crystal & space group & case & observed & theory & theoretical band gap [eV] \\
\hline
Ba2ScTaO6 & P4/mmm & - & Ba2ScTaO6 (Fm-3m): band gap = 4.66 eV (powder, diffuse reflectance) & ωB97X & 9.5 \\
Y$_2$H$_2$SeS$_3$ & Pm & +1.5% [010] uniaxial strain, lateral dimensions fixed & - & DD-r2SCANH & 3.7 \\